{"compound": "V64RhAl31C32", "space_group": "P-6m2", "method": "r²SCAN", "cell volume per atom [A^3/atom]": 11.8}
{"compound": "Pd8InAl2", "space_group": "C2/m", "method": "r²SCAN", "B_0 [GPa]": 163}
{"compound": "GeSi2O6", "space_group": "C2/c", "method": "r²SCAN, with faces that a learned potential relaxed and DFT didn't", "E_f (5 nm NP, from slabs relaxed by MLIP, not DFT) [eV per atom]": -2.459}
{"compound": "calcium orthostannate (Ca2SnO4)", "space_group": "P4_122", "method": "HSE", "cell volume per atom [A^3/atom]": 14.5, "measured": "Ca2SnO4 (Pbam): volume = 13.02 Å³/atom (diffraction)"}